We ran r²SCAN on Ba2SiS4 [Ama2] (on the lattice of Sr2SiS4) and found that its calculated Eg is 3.37 eV.
When SnCo2Ge2 [P-3m1] is calculated with r²SCAN, the ρλ along the c-axis is 13.22 10⁻¹⁶ Ω m².
We ran RS-DDH on CdLiCsSe2 [I-4m2] and found that its calculated lowest direct bandgap is 2.920 eV.
We ran HSE on Ga5IrTi3 [P-62m] and found that its volume is 15.7 Å³/atom.
We ran HSE03 on Cu8Ni [I4/mmm] and found that its DOS within ~0.2 eV of EF is 0.252 states/eV per atom.
We ran EAM (force field) on Pd2W [Immm] (ε_biax = +1% in the (001) plane) and found that its volume is 16.2 Å³/atom.
When TeO3 [R-3c] (+1% uniaxial strain along [0001]) is calculated with r²SCAN, the length of lattice vector a is 4.923 angstrom, the lattice parameter c is 13.21 angstrom, the volumetric mass density is 6.309 g/cc, the mean distance to the closest neighbouring atom is 1.919 angstrom, the shortest bond length from Te to its first coordination sphere is 1.919 angstrom and the longest Te bond length in the first coordination shell is 1.919 angstrom. As measured, unstrained TeO3 (R-3c) has a = 4.901, c = 13.03 Å (powder X-ray diffraction) and a density of 5.07 g/cm³.
When Sn4GeSeTe4 [R3m] is calculated with SevenNet-0 (machine-learned potential) (remark: without LO-TO splitting), the highest Γ-point phonon frequency is 156 cm⁻¹.
We ran HSE on LaCoPoO6 [P312] (+4.5% biaxial strain in the (0001) plane) and found that its calculated Eg is 2.33 eV.
When NiCoMn2Y2Ge4 [C222] is calculated with GGA-PBEsol, the lowest Γ-point phonon frequency excluding acoustic modes (imaginary reported as negative) is 85.48 cm⁻¹.
We ran MACE-MPA-0 (machine-learned potential) on GaK4I5 [I4] and found that its K0 is 11 GPa.
We ran vdW-DF2 on MgLiVO4 [Cmcm] (at 10 GPa) and found that its lowest Γ-point phonon frequency excluding acoustic modes (imaginary reported as negative) is 107.2 cm⁻¹.